Simulation summary

We ran DFT (r2SCAN) on CuHg2GaS4 [I-42m] and found that its cell volume per atom is 22.1 Å³/atom.
When Bi12HfO20 [R3] is calculated with DFT (r2SCAN), the cell volume per atom is 17.5 Å³/atom.
We ran DFT (r2SCAN) on MoOs3Al2 [P-3m1] and found that its cell volume per atom is 14.1 Å³/atom.
We ran hybrid DFT (HSE06) on YScO3 [Pnma] and found that its cell volume per atom is 12.2 Å³/atom.
When Na2La7 [P-3m1] is calculated with r2SCAN+rVV10, the cell volume per atom is 37.8 Å³/atom.
Experimentally, CaAl2O4 (P21/c) has a volume of 12.76 Å³/atom (diffraction). We ran DFT (r2SCAN) on CaAl2O4 [Pnma] and found that its cell volume per atom is 11.5 Å³/atom.
When Ti3Si2 [P6_3/mmc] is calculated with DFT (r2SCAN), the cell volume per atom is 15.2 Å³/atom.
When CdBe4Te5 [P-4m2] is calculated with r2SCAN+rVV10, the cell volume per atom is 24.6 Å³/atom.
We ran r2SCAN+rVV10 on CrSi2N4 [P6_3/mmc] and found that its cell volume per atom is 9.7 Å³/atom.
When ZnAl2Te4 [Ama2] is calculated with hybrid DFT (HSE06), the cell volume per atom is 31.1 Å³/atom.
We ran DFT (r2SCAN) on BaSr2Sc6Zr6Sb6S3 [Pmmn] and found that its cell volume per atom is 24.5 Å³/atom.
We ran r2SCAN+rVV10 on SrMgS2 [R-3m] and found that its cell volume per atom is 22.1 Å³/atom.
We ran DFT (r2SCAN) on Cu3MoAsSe3 [Pma2] and found that its cell volume per atom is 21.8 Å³/atom.
We ran DFT (r2SCAN) on Hf2PtAuAlN [P3m1] and found that its cell volume per atom is 16.1 Å³/atom.
We ran DFT (r2SCAN) on Ti2Zn2N [P-3m1] and found that its cell volume per atom is 13.3 Å³/atom.
When Ti2BiO [Cmmm] is calculated with DFT (r2SCAN), the cell volume per atom is 20.1 Å³/atom.
When SrCa8N6 [C2/m] is calculated with DFT (r2SCAN), the cell volume per atom is 17.5 Å³/atom.
We ran DFT (r2SCAN) on YCu3O4 [Pm-3n] and found that its cell volume per atom is 10.9 Å³/atom.
When CuGeSbTe [R-3m] is calculated with r2SCAN+rVV10, the cell volume per atom is 26.4 Å³/atom.
We ran DFT (r2SCAN) on BaCd4Al12Te3Se6S12 [Fmm2] and found that its cell volume per atom is 26.1 Å³/atom.
When YMnFeO4 [Pnma] is calculated with DFT (r2SCAN), the cell volume per atom is 12.9 Å³/atom.
We ran r2SCAN+rVV10 on K2Ag3Cd [P63/mmc] and found that its cell volume per atom is 24.6 Å³/atom.
When TaMoB2 [P2_1/m] is calculated with DFT (r2SCAN), the cell volume per atom is 10.8 Å³/atom.
We ran rev-vdW-DF2 on GaO [R-3m] and found that its cell volume per atom is 13.2 Å³/atom.